DFT results

KCaI3 (potassium calcium iodide) (space group P4/mbm) by HSE06@PBE => calculated band gap 4.52 eV
InPb2PO6 (space group P4/mmm) by LDA => calculated band gap 0.41 eV
HfTiO4 (hafnium titanate) (space group Pmc21), (100) plane strained biaxially by -1.5% by HSE06 => calculated band gap 4.35 eV; vs measured: HfTiO4 (orthorhombic, Pbcn): optical gap 3.42 eV (nanostructure, nanocrystalline sputtered film, allowed indirect transition, optical transmission)
rock-salt CaS (space group Fm-3m) by HSE06@PBE => calculated band gap 3.58 eV; vs measured: band gap 4.4 eV
Pb4S3Se (space group R-3m) by PBE0 => calculated band gap 1.47 eV
Al2TeSe (space group P-6m2), +3% shear strain between [11-20] and [0001] by HSE06 => calculated band gap 1.43 eV
Mn3O4 (trimanganese tetraoxide) (space group Fdd2), -1.6% strain applied along the [001] axis by optB88-vdW => calculated band gap 0.74 eV
AlGa2ScSe6 (space group R3) by SCAN => calculated band gap 1.06 eV
Ga2Al2As3Bi (space group Pm), (001) plane strained biaxially by -1.5% by vdW-DF2 => calculated band gap 0.00 eV
4H-silicon carbide (space group P63mc) by PBEsol+D3 => calculated band gap 2.11 eV; vs measured: band gap 3.2 eV (4H, scanning tunnelling spectroscopy)
rutile (titanium dioxide) by r2SCAN+rVV10 => calculated band gap 2.25 eV; vs measured: band gap 3.0 eV (rutile)
Sb2STe2 (space group R3m) by HSE06@PBE => calculated band gap 0.64 eV
Al3P2Sb (space group P3m1) by PBEsol (remark: doubtful: the gap is so narrow that the bands may be crossed or inverted) => calculated band gap 0.14 eV
ZnMg3O4 (space group P4/mmm), -3% strain applied along the [001] axis by PBEsol => calculated band gap 2.79 eV
Mo2S2SeTe (space group P3m1), (0001) plane strained biaxially by +1.5% by GW (G₀W₀@LDA) (remark: doubtful) => calculated band gap 0.75 eV
Ti2PbBaO6 (space group Fm-3m) by PBEsol => calculated band gap 1.83 eV
2H-WSSe, (0001) plane strained biaxially by +2% by HSE06@PBE => calculated band gap 1.21 eV; vs measured: WSSe (P3m1): optical gap 1.9 eV (film, 1 layer, 0 K, photoluminescence)
NbTaK2O6 (space group P4/mmm), biaxially strained by +2% in the (001) plane, cell otherwise fixed by revPBE => calculated band gap 1.55 eV; vs measured: unstrained KTa0.5Nb0.5O3 (alloy): band gap 3.6 eV
Zr3HfO8 (space group P-42m) by PBE0@PBE => calculated band gap 6.90 eV
paraelectric lithium niobate (space group R-3c) by mBJ => calculated band gap 3.18 eV; vs measured: LiNbO3 (R3c): optical gap 3.78 eV (single crystal, indirect, non-reduced crystal, optical absorption)
ZrHf3O8 (space group Amm2) by optB88-vdW => calculated band gap 4.43 eV
AlSc3N4 (space group Pm), +2% strain applied along the [100] axis by PBE => calculated band gap 1.30 eV
SnSc2Se2Te2, sheet by HSE06 => calculated band gap 0.19 eV
Mn3GaN (space group Pm-3m) by PBE => calculated band gap 0.00 eV
MgKCsSe2 (space group P-4m2), external pressure of 1.5 GPa by GW (G₀W₀@PBE) => calculated band gap 2.98 eV
NiPtSi4 (space group R-3m), external pressure of 2.5 GPa by LDA => calculated band gap 0.00 eV
CaF2-type cobalt disilicide, +3% strain applied along the [111] axis by r²SCAN => calculated band gap 0.00 eV
AlIn2P2As (space group P3m1) by PBE0 => calculated band gap 2.07 eV
WSeO6, ultrathin sheet by HSEsol => calculated band gap 0.00 eV
In2PCl (space group R-3m) by LDA => calculated band gap 0.00 eV
wurtzite AlAs (space group P63mc) by GW (G₀W₀@PBE) => calculated band gap 2.38 eV; vs measured: AlAs (F-43m): band gap 2.16 eV (298 K)
Cd3Hg3Sb4 (space group P-42m), external pressure of 6 GPa by SCAN => calculated band gap 0.00 eV